Calculated properties

Q: What does PBEsol give for Ag2InCl5 (Cmcm)?
A: The theoretical smallest direct gap is 1.610 eV.

Task: estimate the PBEsol result for InCd2Ag3Ba3Ge6 (F222).
Answer: density of states within about 0.4 eV of the Fermi level 0.267 states/eV per atom

Task: estimate the LDA result for SnCdS (Cmcm) (P = 1 GPa).
Answer: theoretical band gap 0.00 eV

Task: estimate the CHGNet 0.3.0 (machine-learned potential) result for Cu5Sn2S7 (C2).
Answer: volume 19.9 Å³/atom
In the lab, it shows a volume of 19.59 Å³/atom (293 K, diffraction).

Task: estimate the LDA result for UAu2Ge2 (I4/mmm) (remark: not the ground state).
Answer: net magnetic moment 0.53 μB/atom

Q: What does PET-MAD-S 1.6 (machine-learned potential) give for Al5Ru6Si (Cmmm)?
A: The volume is 13.1 Å³/atom.

Task: estimate the HSE06 result for GdNiO2 (P4/mmm) (at 4 GPa).
Answer: density of states within about 0.2 eV of the Fermi level 0.077 states/eV per atom, spin polarisation near the Fermi level 78.71 % and largest spin moment on one atom 6.978 μB

Q: What does HSE06 give for Ag2HgSiSe3Te (Cm)?
A: The theoretical band gap is 0.80 eV.

Task: estimate the PET-OMat-S (machine-learned potential) result for Fe2Ru9Zn (P4/mmm).
Answer: formation energy 0.18 eV/atom

Q: What does HSE06 give for ZnInCsSe2 (Cmme)?
A: The theoretical smallest direct gap is 0.545 eV.

Task: estimate the HSE06 result for MgPd5Al4 (P4/mmm) (-3% biaxial strain in the (100) plane).
Answer: theoretical band gap 0.00 eV

Task: estimate the PET-MAD-S 1.6 (machine-learned potential) result for Al2Hf2C (R-3m).
Answer: lowest optical phonon at the zone centre (negative if imaginary) 69.59 cm⁻¹

Task: estimate the PBEsol result for Mn4ScLuC4 (F222).
Answer: volume 10.6 Å³/atom

Q: What does r2SCAN+SOC give for UNiSb2 (P4/nmm) (remark: not the ground state)?
A: The theoretical band gap is 0.00 eV.

Task: estimate the SCC-DFTB+LJ (tight binding) result for C24H28N2O4 (C2/c) (remark: doubtful).
Answer: hole mass (harmonic mean over directions) 4.508 m_e

Task: estimate the PBEsol result for In4Cu4Pb3Mg3 (Cm) (Cm ordered phase, 88% dissimilar pairs) (remark: doubtful).
Answer: energy relative to the C2/m order with 100% unlike pairs 1.860 meV/atom

Task: estimate the PBEsol result for Al9Y3N2 (P-3m1).
Answer: theoretical band gap 0.00 eV

Task: estimate the PBEsol result for Al5Ni2PtCo2 (P4mm) (P4mm ordered phase, 9% dissimilar pairs).
Answer: volume 12.1 Å³/atom

Q: What does DD-r2SCANH give for Ta2Se5 (Pmmn) ((001) plane strained biaxially by -2%)?
A: The theoretical band gap is 1.46 eV.

Task: estimate the r2SCAN result for InZn3Ca (I4mm) ((100) plane strained biaxially by +1%).
Answer: density of states within about 0.2 eV of the Fermi level 0.401 states/eV per atom, energy relative to the unstrained cell 0.949 meV/atom and mean in-plane stress, positive in tension 0.775 GPa

Task: estimate the HSE06 result for PdIn (Pm-3m).
Answer: bulk modulus 128 GPa

Q: What does PBEsol give for Sb2TeO6 (Ccce)?
A: The hole mass (harmonic mean over directions) is 1.314 m_e and the median energy of the optical transitions is 5.021 eV.

Task: estimate the PBEsol result for Fe (R-3m).
Answer: density of states within about 0.2 eV of the Fermi level 1.296 states/eV per atom and mean Fermi velocity 3.095 10⁵ m/s

Task: estimate the PBEsol result for a 2D sheet of ZnI2.
Answer: theoretical band gap 1.96 eV